Calculated properties

MgAl2SiO6 (P-3m1), -1.5% biaxial strain in the (0001) plane | GW (G₀W₀@PBEsol) | calculated smallest direct gap: 4.561 eV
CdPTe3 (C2/m), +3.6% biaxial strain in the (001) plane | PBE+D3(BJ) | longest distance from Cd to its first shell of neighbours: 3.083 Å | strain normal to the (001) plane: -1.990 %
CoPt (Pmma, No. 51) | PBEsol | energy of formation: -0.07 eV/atom; vs experiment: CoPt (P4/mmm): formation enthalpy -0.13 eV/atom (thermochemical compilation)
Pb5S4Te (I-4m2, No. 119) | PBEsol | hole mass (harmonic mean over directions): 0.568 m_e
GaBAsSb (Pmm2, No. 25) | LDA | volume: 19.7 Å³/atom
Sb2Te3, sheet | PBE | ionization energy: 4.92 eV
In2Au2O3Te3 (C2, No. 5) | PBEsol | density: 8.204 g/cm³ | mean distance to the nearest neighbour: 2.311 Å | lattice constant a: 14.28 Å | lattice constant b: 3.906 Å | lattice constant c: 10.38 Å | β of the conventional cell: 132.5 °
HfSiC2 (P3m1, No. 156) | PBE0@PBE | calculated smallest direct gap: 2.650 eV
ZrVPt2Si2 (Pmn2_1, No. 31), collinear AFM, moments changing sign from one (001) plane to the next | LAK | net moment: 0.00 μB/atom
HfTiV2Si4 (Pm, No. 6) | PET-OMat-S (machine-learned potential) | shear modulus (Hill average): 89.25 GPa | Young's modulus (Hill average): 225.1 GPa
PbGe2SnTe5 (P3m1, No. 156) | MS2 (remark: doubtful: it includes the strain energy of another functional's geometry) | energy of formation: -0.13 eV/atom
InBSb2 (R3m, No. 160) | r²SCAN+D3(BJ) | density of states within about 0.2 eV of the Fermi level: 0.156 states/eV per atom | mean Fermi velocity: 4.383 10⁵ m/s
corundum-type gallium oxide | PBEsol | density: 6.412 g/cm³ | mean distance to the nearest neighbour: 1.931 Å | lattice constant a: 5.000 Å | lattice constant c: 13.45 Å | mean distance from the Ga site to its 6 nearest neighbours: 2.004 Å; vs experiment: density 6.4762 g/cm³ (α (corundum), 297 K, X-ray density), a = 4.979, c = 13.429 Å (α (corundum type), 297 K, X-ray diffraction)
silicon nitride (I-43d, No. 220), with the lattice vectors of Ge3N4 | HSE06@PBE | calculated band gap: 4.27 eV; vs experiment: unstrained Si3N4 (amorphous): band gap 5.0 eV (approximate value)
rock salt silver chloride (Fm-3m, No. 225) | PBEsol | calculated smallest direct gap: 3.031 eV; vs experiment: smallest direct gap 5.1 eV (roughly, at an unstated temperature, from the absorption edge)
B2 titanium aluminide (Pm-3m, No. 221) | PET-OMat-S (machine-learned potential) (remark: without LO-TO splitting) | top optical phonon: 314 cm-1
4H-cadmium iodide | HSE06 | calculated band gap: 3.14 eV; vs experiment: band gap 3.47 eV (an indirect gap, at an unstated temperature, from the absorption edge)
PdCrO2 (C2/m), +3% uniaxial strain along [010], other dimensions held | HSE03 | calculated band gap: 0.00 eV; vs experiment: unstrained PdCrO2 (R-3m): band gap 0 eV (a metal, no gap)
Co3PdFe3 (R3, No. 146) | PET-OMat-S (machine-learned potential) (remark: without LO-TO splitting) | top optical phonon: 260 cm-1
RuCu (P4/mmm, No. 123) | PBEsol | lowest optical phonon at the zone centre (negative if imaginary): 164.1 cm⁻¹
WMoSe2Te2 (P3m1, No. 156) | PBE | calculated band gap: 0.41 eV
NiCuAl4 (P4/mmm, No. 123) | PBEsol | density of states within about 0.2 eV of the Fermi level: 0.365 states/eV per atom
HfSSe (P2/m, No. 10) | HSE06 | calculated band gap: 1.28 eV
sodium ferrite (R-3m, No. 166), FM ordering | rSCAN | net moment: 1.25 μB/atom